TiNbSi4 (Amm2), (010) surface, 3.5 Å film | PBEsol | density of states within about 0.2 eV of the Fermi level: 0.973 states/eV per atom
TaAsP(001) surface (No. 10), 12.0 Å film | PBE | mean distance to the nearest neighbour: 2.499 Å | distance between the film's outermost nuclei: 10.30 Å | shortest distance between two atoms: 2.249 Å
Ga$_2$TeSe (No. 186), free-standing 2D crystal, 2 layers | r²SCAN+D3(BJ) (remark: doubtful) | ionization energy: 5.0 eV
Mg$_2$AlNbO$_6$ (No. 146), neutral $\mathrm{V_{Al}}$ defect, 40-atom cell, from the pure elements | LDA | defect formation energy: 12.2 eV
orthorhombic zinc silicon nitride(010) surface (No. 33), 9.4 Å film | PBE+D3(BJ) | electron affinity: 3.5 eV
RuCoAl$_2$(110) surface (No. 123), 6.2 Å film | PBEsol | density of states within about 0.2 eV of the Fermi level: 1.088 states/eV per atom
1T-nickel ditelluride(10-10) surface (No. 164), 6.6 Å film | PBEsol | surface energy: 0.5 J/m2
InGaZnO$_4$ (IGZO) (No. 160), (11-20) facet, 8.4 Å film | PBE0+D4 (remark: doubtful: the cell's symmetry or starting geometry may have kept it from a lower structure) | calculated smallest direct gap: 3.717 eV; vs measured: bulk InGaZnO4 (R-3m): band gap 3.27 eV (powder, optical gap)
Cr$_2$AsPS$_8$, free-standing 2D crystal | PBE | net moment: 0.5 μB/atom
Bi$_3$SbSe$_3$Te$_3$, $\mathrm{Sn_{Bi}}$ defect (site 1 of 3) in a sheet, 1 in 6 | PBE+D3 (remark: doubtful: the moment doesn't fit the electron count, so bands are partly filled on this k-mesh) | net spin moment of the cell: 0.765 μB | largest spin moment on one atom: 0.135 μB
VWSi$_4$ (No. 65) | PBEsol | energy of formation: -0.5 eV/atom
hexagonal zinc telluride (No. 186), neutral $\mathrm{H_{i}}$ defect, 36-atom cell, Te-rich | PBEsol | defect formation energy: 1.9 eV
CdHgSTe(11-20) surface (No. 160), 4.4 Å film | PBE+D3 | surface energy: 0.3 J/m2
Cd$_3$Hg$_2$Se$_2$Te$_3$ (No. 8), neutral $\mathrm{V_{Se}}$ defect (next to 1 Cd and 3 Hg), 30-atom cell | PBEsol | mean outward shift of the defect site's first shell of neighbours: 0.057 Å | largest shift of a host atom: 1.377 Å
manganese metagermanate ilmenite, neutral $\mathrm{H_{i}}$ defect, 40-atom cell, from the pure elements | PBEsol | defect formation energy: 1.9 eV
Bi$_3$SbTe$_6$ (No. 6) | PBEsol+D3(BJ) | calculated band gap: 0.2 eV
CrSn$_2$(0001) surface (No. 180), 9.9 Å film | PBEsol | density of states within about 0.2 eV of the Fermi level: 0.803 states/eV per atom | spin polarisation near the Fermi level: 6.75 % | largest spin moment on one atom: 3.130 μB
GaAlN2 (Pmn21), (100) surface, 6.3 Å film | HSE06@PBE | calculated band gap: 3.5 eV
CdHgTe$_2$(110) surface (No. 26), 4.0 Å film | HSE06 | calculated band gap: 2.0 eV
Bi2Sb2STeSe4 (Pm), sheet, 1 layer | PET-OMat-S+D3(BJ) (machine-learned potential) | cleavage energy: 0.4 J/m2
2H-niobium diselenide, free-standing 2D crystal, 3 layers | rev-vdW-DF2 | density of states within about 0.2 eV of the Fermi level: 0.915 states/eV per atom
TiMoGe$_2$Si$_2$(100) surface (No. 5), 4.2 Å film | PBEsol | work function: 4.6 eV
WMoSTe3 (P-3m1), neutral W-on-Te antisite (site 1 of 3), 36-atom cell, from the pure elements | rev-vdW-DF2 (remark: doubtful) | defect formation energy: 4.2 eV
HgTe (mercury telluride), (110) thin film, about 7 Å thick, with Se for the outermost Te | HSE06@PBE | calculated band gap: 1.0 eV